Computed values

InSc2Y3N6 (space group Cm), lead replacing yttrium (site 2 of 3), 1 in 6 by HSE06 hybrid DFT → calculated widest band gap in the vicinity of the Fermi level 0.601 eV, calculated energy gap between occupied and unoccupied states 0.000 eV
Na2Ca2C3O9 (space group Amm2), Cl substituting for O (site 3 of 4), 11.1% Cl by r2SCAN0 → calculated widest band gap in the vicinity of the Fermi level 4.638 eV, calculated energy gap between occupied and unoccupied states 4.638 eV, net spin magnetisation per cell 1 Bohr magnetons, maximum site-projected spin moment 0.232 Bohr magnetons; vs expt.: undoped Na2Ca2C3O9 (Amm2): optical gap = 6.05 eV (powder, UV cutoff edge in diffuse reflectance)
MgZn3SSe3 (space group P3m1), neutral Li interstitial, 32-atom cell by AM05+U → calculated widest band gap in the vicinity of the Fermi level 1.817 eV, calculated energy gap between occupied and unoccupied states 0.000 eV
orthorhombic SnSrO3 (space group Pnma), calcium replacing strontium, 1 in 8 by DD-RSH-CAM+SOC → calculated widest band gap in the vicinity of the Fermi level 5.026 eV, calculated energy gap between occupied and unoccupied states 5.026 eV; vs expt.: SnSrO3 (Pnma): optical gap = 3.88 eV (298 K, direct allowed, undoped sample, UV-visible absorption)